Relaxed structures from a DFT study of Cr on Pb's site in PbZrO3 (Pbam)

They can include metastable forms and reference structures, such as a clean host or a free molecule. Learned potentials proposed many of the starting structures, and made any amorphous part.

A periodic cell (CrO48Pb15Zr16, charge -2, net moment 4 μB), relaxed in DD-RSH-CAM:
80
Lattice="-5.9157 0 8.2202 5.9157 0 8.2202 0 11.8259 0" pbc="T T T"
O -0.151 8.944 1.872
O 0.244 2.793 1.993
Zr 1.448 4.506 2.095
Zr -1.374 7.349 2.106
O 0.058 5.934 2.22
O -0.088 11.696 2.316
O -1.385 1.696 4.064
O 1.691 4.127 4.139
Pb 1.914 7.498 4.095
O -1.607 7.669 4.135
O 1.309 10.055 4.116
Pb -1.056 10.358 4.139
Pb 1.14 1.691 4.182
Pb -1.843 4.312 4.184
O -2.937 5.906 5.887
O 2.972 5.93 5.857
O -0.047 11.761 5.905
O 0.238 2.72 6.029
O 2.942 0.014 6.115
Zr -1.537 1.429 6.133
O 0.012 5.883 6.128
Zr -4.365 10.446 6.143
O -2.937 11.818 6.076
Zr 4.396 1.411 6.187
O -2.666 3.148 6.176
Zr -1.377 7.334 6.172
Zr 1.576 10.377 6.177
Zr 1.466 4.464 6.272
O -3.161 8.737 6.259
O 2.802 8.741 6.273
O -0.166 8.969 6.335
O 3.095 3.033 6.424
O 4.834 1.323 8.216
O -1.241 1.605 8.218
Pb 1.172 1.734 8.223
Cr -5.503 2.648 8.218
O 0.79 3.986 8.216
Pb -1.674 4.154 8.221
O -4.313 4.293 8.217
Pb 3.962 4.548 8.22
O 4.243 7.272 8.217
O -1.722 7.379 8.217
Pb 1.925 7.426 8.212
Pb -4.112 7.752 8.224
Pb -1.073 10.093 8.221
Pb 4.844 10.138 8.221
O -4.628 10.297 8.216
O 1.225 10.463 8.216
O 3.096 3.033 10.012
O -0.164 8.965 10.097
Zr 4.394 1.408 10.247
Zr 1.466 4.469 10.16
O -3.154 8.743 10.17
O 2.808 8.745 10.153
O 2.938 0.013 10.313
Zr -1.536 1.424 10.302
O -2.661 3.152 10.258
O 0.005 5.877 10.305
Zr -1.38 7.334 10.265
Zr -4.365 10.443 10.294
Zr 1.576 10.371 10.257
O 0.244 2.716 10.4
O -2.943 11.822 10.361
O -2.941 5.908 10.537
O -0.051 11.758 10.525
O 2.977 5.924 10.588
Pb 1.145 1.693 12.248
Pb -1.841 4.305 12.238
O 1.687 4.123 12.293
O -1.608 7.664 12.302
O 1.31 10.055 12.317
Pb -1.053 10.353 12.306
O -1.382 1.706 12.369
Pb 1.913 7.499 12.367
O -0.085 11.699 14.114
O 0.066 5.937 14.215
Zr 1.452 4.5 14.339
Zr -1.369 7.345 14.332
O 0.246 2.793 14.443
O -0.156 8.948 14.556

A periodic cell (CrO48Pb15Zr16, charge -4, net moment 2 μB), relaxed in DD-RSH-CAM with forces of up to 0.13 eV/Å left:
80
Lattice="-5.9157 0 8.2202 5.9157 0 8.2202 0 11.8259 0" pbc="T T T"
O 0.239 2.672 1.978
Zr -1.428 7.269 2.032
O -0.198 8.929 2.071
O -0.139 11.597 2.106
O 0.198 6.05 2.329
Pb -1.155 10.141 3.771
Pb 1.798 7.349 3.946
O 1.574 4.105 4.025
O -1.262 1.517 4.142
O -1.566 7.629 4.114
O 1.245 10.213 4.081
Pb 1.19 1.812 4.182
Pb -1.867 4.401 4.347
O 2.884 5.931 5.74
O -2.94 5.894 5.764
O -0.054 5.806 6.039
O 2.969 11.743 6.037
Zr 4.332 1.409 6.126
O 0.191 2.793 6.092
O 2.958 2.867 6.058
Zr -1.362 7.359 6.147
Zr 1.523 10.371 6.087
O -2.969 0.009 6.205
Zr -1.534 1.401 6.172
O -2.715 3.157 6.244
Zr 1.506 4.463 6.167
O -3.164 8.692 6.248
O 2.802 8.766 6.181
Zr -4.353 10.425 6.176
Zr -4.53 4.461 6.31
O -0.114 8.906 6.346
O -0.025 11.777 6.386
O 4.553 1.23 8.217
O -1.241 1.703 8.217
Pb 1.176 1.779 8.227
Cr -5.687 2.491 8.217
Pb -1.628 4.245 8.218
O 1.374 4.239 8.217
Pb 4.53 4.692 8.218
O -3.801 4.934 8.218
O -1.746 7.234 8.217
Pb -4.07 7.607 8.22
O 4.213 7.703 8.216
Pb 1.838 7.855 8.217
O -4.664 10.206 8.216
O 1.398 10.166 8.215
Pb -0.992 10.31 8.223
Pb 4.812 10.323 8.223
O -0.025 11.775 10.042
Zr -4.533 4.464 10.128
O -0.113 8.906 10.083
O -2.97 0.01 10.228
O -2.709 3.159 10.19
O -3.158 8.698 10.18
O 2.806 8.77 10.247
Zr -1.536 1.401 10.263
Zr 4.332 1.411 10.311
O 0.195 2.789 10.338
Zr 1.506 4.466 10.27
Zr -1.364 7.359 10.287
Zr -4.352 10.423 10.258
Zr 1.526 10.369 10.348
O 2.959 2.869 10.376
O -0.058 5.804 10.393
O 2.963 11.749 10.39
O -2.942 5.896 10.667
O 2.886 5.93 10.691
Pb -1.868 4.402 12.083
O -1.259 1.518 12.291
Pb 1.191 1.814 12.258
O -1.57 7.628 12.32
O 1.568 4.108 12.408
O 1.247 10.213 12.351
Pb 1.79 7.348 12.508
Pb -1.158 10.146 12.667
O 0.202 6.055 14.114
O -0.134 11.6 14.323
Zr -1.428 7.271 14.404
O -0.199 8.931 14.359
O 0.24 2.671 14.456

A periodic cell (CrO48Pb15Zr16, charge -2, net moment 2 μB), relaxed in DD-RSH-CAM:
80
Lattice="-5.9157 0 8.2202 5.9157 0 8.2202 0 11.8259 0" pbc="T T T"
O 0.296 2.713 1.984
O -0.068 5.828 2.008
O -0.223 8.964 2.036
Zr 1.441 4.513 2.077
Zr -1.434 7.3 2.053
O -0.089 11.679 2.294
Pb -1.095 10.22 3.883
O -1.289 1.722 4.094
Pb 1.177 1.715 4.135
O 1.602 4.143 4.093
O -1.643 7.56 4.113
O 1.288 10.102 4.107
Pb 1.873 7.62 4.153
Pb -1.746 4.203 4.267
O 2.853 5.991 5.973
O -2.964 0.032 6.131
O 2.978 0.002 6.095
O 0.261 2.759 6.102
O -2.634 3.147 6.137
O -0.088 5.801 6.065
O -2.999 5.906 6.073
Zr -1.405 7.305 6.148
O 2.771 8.769 6.149
Zr 1.53 10.442 6.144
O -0.029 11.773 6.09
Zr -1.493 1.393 6.164
Zr 4.415 1.431 6.181
Zr 1.46 4.504 6.169
O -3.165 8.754 6.226
Zr -4.344 10.456 6.167
O 3.165 3.062 6.326
O -0.135 8.897 6.336
O 4.822 1.319 8.218
O -1.245 1.694 8.219
Pb 1.23 1.861 8.238
Cr -5.461 2.565 8.219
Pb -1.755 4.134 8.216
O -4.224 4.169 8.216
O 1.285 4.223 8.215
Pb 4.213 4.43 8.226
O -1.726 7.441 8.217
O 4.221 7.601 8.219
Pb -4.077 7.72 8.212
Pb 1.81 7.745 8.239
Pb -1.094 10.025 8.193
Pb 4.788 10.109 8.19
O -4.666 10.209 8.217
O 1.353 10.224 8.219
O 3.162 3.059 10.082
O -0.133 8.9 10.095
O -3.162 8.752 10.221
O -2.968 0.031 10.308
O 2.971 0 10.338
Zr -1.505 1.393 10.272
Zr 4.412 1.421 10.255
O 0.269 2.753 10.324
O -2.636 3.15 10.293
Zr 1.452 4.514 10.267
Zr -1.409 7.319 10.283
O 2.763 8.76 10.294
Zr -4.346 10.447 10.269
Zr 1.522 10.443 10.287
O -0.094 5.805 10.355
O -3.003 5.91 10.394
O 2.857 5.984 10.424
O -0.027 11.779 10.361
Pb -1.757 4.22 12.171
O -1.281 1.725 12.339
Pb 1.172 1.715 12.304
O 1.608 4.148 12.337
O -1.629 7.572 12.326
Pb 1.862 7.641 12.287
O 1.289 10.093 12.331
Pb -1.101 10.222 12.54
O -0.088 11.676 14.148
Zr 1.445 4.515 14.358
O -0.059 5.833 14.421
Zr -1.437 7.297 14.384
O -0.224 8.962 14.408
O 0.299 2.713 14.454

A periodic cell (CrO48Pb15Zr16, charge -4, net moment 4 μB), relaxed in DD-RSH-CAM with forces of up to 0.11 eV/Å left:
80
Lattice="-5.9157 0 8.2202 5.9157 0 8.2202 0 11.8259 0" pbc="T T T"
O -0.157 5.689 1.713
O 0.255 2.623 1.951
O -0.236 9.007 2.001
Zr -1.38 7.291 2.098
O -0.102 11.678 2.245
Pb 1.617 7.422 3.829
Pb -1.133 10.277 3.814
O 1.57 4.122 4.012
O -1.276 1.583 4.132
Pb 1.135 1.793 4.071
O -1.671 7.646 4.121
O 1.231 10.141 4.093
Pb -1.928 4.391 4.339
O -2.975 5.924 5.788
O 2.903 5.906 5.891
O 2.942 11.779 5.994
Zr 4.324 1.411 6.133
O 0.23 2.759 6.12
O 3.058 2.974 6.141
Zr 1.466 4.465 6.134
O -0.09 5.803 6.081
Zr 1.526 10.369 6.104
O -2.982 0.039 6.156
Zr -1.5 1.391 6.176
O -2.673 3.167 6.241
Zr -1.391 7.357 6.177
O -3.162 8.73 6.245
Zr -4.351 10.438 6.2
O 2.88 8.825 6.322
O -0.05 11.733 6.279
Zr -4.466 4.416 6.444
O -0.098 8.881 6.351
O 4.57 1.274 8.205
O -1.207 1.666 8.216
Pb 1.216 1.828 8.213
Cr -5.541 2.359 8.196
O 1.392 4.218 8.205
Pb -1.568 4.256 8.227
Pb 4.485 4.593 8.186
O -3.732 5.202 8.22
O -1.742 7.313 8.221
Pb -4.071 7.557 8.227
Pb 4.782 10.101 8.194
Pb -0.99 10.225 8.234
O 1.368 10.207 8.226
O -4.661 10.341 8.228
O 4.246 7.567 8.259
Pb 1.844 7.795 8.285
Zr -4.468 4.383 9.977
O -0.111 8.896 10.042
O 3.092 3.003 10.246
O -2.649 3.193 10.176
O 2.794 8.759 10.233
O -0.059 11.731 10.165
O -2.979 0.055 10.286
Zr -1.493 1.406 10.261
Zr 4.339 1.426 10.276
O 0.255 2.752 10.296
Zr 1.48 4.469 10.286
O -0.099 5.77 10.272
Zr -1.378 7.353 10.328
O -3.154 8.729 10.255
Zr 1.52 10.397 10.337
Zr -4.352 10.465 10.254
O 2.961 11.774 10.418
O 2.888 5.942 10.571
O -2.99 5.959 10.668
Pb -1.939 4.421 12.123
O -1.266 1.602 12.293
O 1.258 10.116 12.348
Pb 1.141 1.804 12.38
O 1.567 4.126 12.401
O -1.245 7.52 12.357
Pb 1.867 7.461 12.441
Pb -1.113 10.187 12.648
O -0.117 11.645 14.188
O 0.249 2.63 14.45
Zr -1.491 7.305 14.365
O -0.203 8.964 14.47
O -0.081 5.806 14.635
